| compound | symmetry | case | method | result | experimental value |
|---|---|---|---|---|---|
| α-lead dioxide | - | uniaxial [100] strain of +1% | r2SCAN | lattice constant a 5.096 Å; cell length b 5.919 Å; lattice constant c 5.457 Å; mass per unit volume 9.653 g/cm³; average nearest-neighbor distance ⟨dNN⟩ 2.138 Å; minimum first-shell distance around O 2.138 Å | PbO2 (Pbcn): a = 4.948, b = 5.951, c = 5.497 Å (diffraction, on the paper's own axes); unstrained PbO2 (α (columbite), Pbcn): density 9.8 g/cm³ (X-ray) |
| FeCd2Ag | P4/mmm | ε_biax = +3% in the (001) plane | PBEsol | lattice constant a 2.953 Å; lattice constant c 7.710 Å; mass per unit volume 9.593 g/cm³; average nearest-neighbor distance ⟨dNN⟩ 2.804 Å; minimum first-shell distance around Ag 2.920 Å; first-shell Ag bond distance (max.) 2.953 Å | - |
| SiSe2 | Ibam | at 4 GPa | HSE06+D3 | lattice constant a 5.588 Å; cell length b 8.927 Å; lattice constant c 5.709 Å; mass per unit volume 4.339 g/cm³; average nearest-neighbor distance ⟨dNN⟩ 2.258 Å; minimum first-shell distance around Se 2.258 Å | SiSe2 (Ibam): a = 5.998, b = 9.669, c = 5.851 Å (diffraction, on the paper's own axes); SiSe2 (Ibam) at ambient pressure: density 3.65 g/cm³ |
| V3Cu | Cmmm | at a pressure of 10 GPa | r2SCAN | lattice constant a 3.035 Å; cell length b 3.833 Å; lattice constant c 8.356 Å; mass per unit volume 7.392 g/cm³; average nearest-neighbor distance ⟨dNN⟩ 2.445 Å; minimum first-shell distance around V 2.445 Å | - |
| tin ditelluride | I4/mmm | - | rVV10 | lattice constant a 4.457 Å; lattice constant c 20.15 Å; mass per unit volume 6.205 g/cm³; average nearest-neighbor distance ⟨dNN⟩ 3.084 Å | - |
| ZnPbSn2P3Sb | P1 | - | r2SCAN | lattice constant a 6.010 Å; cell length b 6.188 Å; lattice constant c 6.887 Å; mass per unit volume 5.479 g/cm³; average nearest-neighbor distance ⟨dNN⟩ 2.537 Å; minimum first-shell distance around Pb 2.837 Å | - |
| Rb2PdF5 | P4/mmm | at a pressure of 7.5 GPa | r2SCAN | lattice constant a 5.515 Å; lattice constant c 4.133 Å; mass per unit volume 4.919 g/cm³; average nearest-neighbor distance ⟨dNN⟩ 2.163 Å; minimum first-shell distance around Rb 2.757 Å; first-shell Rb bond distance (max.) 2.841 Å | - |
| hcp rhodium | P6_3/mmc | at a pressure of 12 GPa | r2SCAN | lattice constant a 2.668 Å; lattice constant c 4.297 Å; mass per unit volume 12.91 g/cm³; average nearest-neighbor distance ⟨dNN⟩ 2.643 Å; minimum first-shell distance around Rh 2.643 Å; first-shell Rh bond distance (max.) 2.668 Å | Rh (cubic, Fm-3m) at ambient pressure: density 12.4 g/cm³ |
| K2NaBi | P6_3/mmc | ε_biax = -2% in the (0001) plane | HSE06 | lattice constant a 5.612 Å; lattice constant c 11.34 Å; mass per unit volume 3.331 g/cm³; average nearest-neighbor distance ⟨dNN⟩ 3.476 Å; minimum first-shell distance around K 3.711 Å; first-shell K bond distance (max.) 3.813 Å | - |
| In2AlP2As | Cm | - | r2SCAN | lattice constant a 13.65 Å; cell length b 4.108 Å; lattice constant c 5.825 Å; mass per unit volume 4.418 g/cm³; average nearest-neighbor distance ⟨dNN⟩ 2.450 Å; ∠(a, c) of the conventional cell 115.1 ° | - |
| aluminum nitride | P4_2/mnm | - | HSE06 | lattice constant a 5.281 Å; lattice constant c 3.097 Å; mass per unit volume 3.152 g/cm³; average nearest-neighbor distance ⟨dNN⟩ 1.862 Å; average nearest-neighbor distance around Al (CN = 4) 1.886 Å | AlN (hexagonal, P63mc): density 3.255 g/cm³ (298 K) |
| Sr4PbTeSe4 | I4/m | - | r2SCAN | lattice constant a 10.04 Å; lattice constant c 6.332 Å; mass per unit volume 5.207 g/cm³; average nearest-neighbor distance ⟨dNN⟩ 3.105 Å | - |